DFT results

Task: estimate the LDA result for SnSi₃Ge₂N₈ in Pm, monoclinic.
Answer: formation energy -0.8 eV/atom

Task: estimate the HSE result for Y2NBi in P4/nmm (+1% biaxial strain in the (110) plane).
Answer: volume 24 Å³/atom

Task: estimate the GGA-PBEsol result for V₂MoCu in P4/mmm, tetragonal.
Answer: density of states within about 0.2 eV of the Fermi level 1.016 states/eV per atom, mean Fermi velocity 2.877 10⁵ m/s, shear modulus (Hill average) 83.15 GPa, Young's modulus (Hill average) 220.8 GPa, elastic constant C11 315.7 GPa and elastic constant C12 129.5 GPa

Task: estimate the MACE-MPA-0 (machine-learned potential) result for La₂CuGaSb in P4/mmm, tetragonal.
Answer: volume 28 Å³/atom

Q: What does GGA-PBEsol give for NaZnCdGaO₄ in I4̄, tetragonal?
A: The electron effective mass is 0.21 m_e.

Q: What does HSE give for Pb2GaNbO6 in P4/mmm (remark: doubtful)?
A: The electron effective mass is 0.43 m_e.

Task: estimate the r²SCAN result for PdNi₂Ga in P4/mmm, tetragonal.
Answer: formation energy -0.3 eV/atom

Task: estimate the r²SCAN result for ScNi₃B₂ in P6/mmm, hexagonal.
Answer: lattice constant a 4.834 Å, lattice constant c 3.058 Å, density 6.510 g/cm³, mean distance to the nearest neighbour 2.190 Å and mean distance from Ni to its 4 nearest neighbours 2.070 Å

Q: What does r²SCAN give for TiAgIn in P6₃/mmc, hexagonal?
A: The formation energy is -0.1 eV/atom.

Task: estimate the LDA result for MgGeO2 in P63mc.
Answer: electron effective mass 0.56 m_e

Task: estimate the r²SCAN result for IGZO in R3m, rhombohedral (biaxially strained by -0.5% in the (101̄0) plane).
Answer: lattice constant c 25.68 Å, density 6.381 g/cm³, mean distance to the nearest neighbour 1.981 Å, shortest distance from In to its first shell of neighbours 2.185 Å, longest distance from In to its first shell of neighbours 2.201 Å and strain normal to the (10-10) plane 0.540 %
Experimentally, InGaZnO4 (R-3m) has a density of 6.1 g/cm³ (single crystal, epitaxial film, X-ray reflectivity).

Q: What does r²SCAN give for CsTlIn2Cl4 in P2/m?
A: The mean distance from the Cs site to its 6 nearest neighbours is 3.381 Å.

Task: estimate the GGA-PBEsol result for Pb₅S₄Te in R3̄m, rhombohedral.
Answer: volume 27 Å³/atom

Task: estimate the r²SCAN result for CrN in P-6m2.
Answer: bulk modulus 393 GPa
Experiment gives CrN (Pnma) a bulk modulus of 243 GPa (zero-pressure modulus from compression).

Q: What does MACE-MPA-0 (machine-learned potential) give for Hf₆Mn₃NiIr₂ in Immm, orthorhombic?
A: The formation energy is -0.5 eV/atom.

Q: What does OFR2 give for WMo₂Ni in I4/mmm, tetragonal?
A: The volume is 14 Å³/atom.

Task: estimate the HSE result for SrNi₂Ge₂ in I4/mmm, tetragonal.
Answer: calculated band gap 0.0 eV
In the lab, SrNi2Ge2 (I4/mmm) shows a band gap of 0 eV (ThCr2Si2 type, a metal, no gap).

Q: What does r²SCAN give for In3GaAlAs5 in Cm?
A: The mean distance from the As site to its 4 nearest neighbours is 2.570 Å.

Task: estimate the mBEEF result for TiAu₂Cu in P4/mmm, tetragonal.
Answer: magnetic moment 0.2 μB/atom

Task: estimate the GGA-PBEsol result for Ba₈Ni₃Pt in R3̄m, rhombohedral.
Answer: elastic constant C33 15.93 GPa, elastic constant C44 4.79 GPa, highest zone-centre vibration of the computed cell 115.5 cm⁻¹, energy of mixing from Ba2Pt and Ba2Ni in the R-3m structure 2.958 meV/atom, Poisson's ratio (Hill average) 0.287 and longitudinal speed of sound in a polycrystal 2.141 km/s

Task: estimate the HSE result for HfCdGa₂ in C2/m, monoclinic.
Answer: density of states within about 0.4 eV of the Fermi level 0.267 states/eV per atom

Task: estimate the EAM (force field) result for Mo₂PtCu in Pmm2, orthorhombic.
Answer: bulk modulus 128 GPa

Task: estimate the PET-MAD-S 1.6 (machine-learned potential) result for Ba₂CaSnSeS₃ in Pm, monoclinic.
Answer: highest zone-centre vibration of the computed cell 225.3 cm⁻¹

Task: estimate the r²SCAN result for Rh2CuAl2 in P3m1.
Answer: volume 15 Å³/atom

Q: What does GGA-PBEsol give for NaIrS₂ in R3m, rhombohedral?
A: The elastic constant C13 is 43.68 GPa, the elastic constant C33 is 90.58 GPa, the elastic constant C44 is 11.63 GPa, the Poisson's ratio (Hill average) is 0.338, the longitudinal speed of sound in a polycrystal is 4.207 km/s and the transverse speed of sound in a polycrystal is 2.083 km/s.

Task: estimate the HSE06+D3(BJ) result for HfSnS₂Se₂ in P3̄m1, trigonal.
Answer: calculated band gap 0.7 eV

Task: estimate the HSE result for Sr₂WMoO₈ in I4̄, tetragonal.
Answer: highest zone-centre vibration of the computed cell 956.7 cm⁻¹

Q: What does r2SCAN+D3(BJ) give for Zr₃V₃C₅N in P4/mmm, tetragonal (remark: doubtful)?
A: The spin polarisation near the Fermi level is 35.49 %.

Q: What does GGA-PBEsol give for Ag₂Pd₃Zn in P4/mmm, tetragonal?
A: The lowest optical phonon at the zone centre (negative if imaginary) is 77.95 cm⁻¹.

Task: estimate the optB88-vdW result for CuIr₃ in Cmmm, orthorhombic.
Answer: density of states within about 0.2 eV of the Fermi level 1.579 states/eV per atom and mean Fermi velocity 3.130 10⁵ m/s

Q: What does PET-OMAD-S (machine-learned potential) give for Mg₂CuGaTe₄ in I4̄2m, tetragonal (remark: without LO-TO splitting)?
A: The highest zone-center phonon is 269 cm-1.

Task: estimate the r2SCAN+SOC result for CuScSe₂ in I4̄2d, tetragonal.
Answer: volume 24 Å³/atom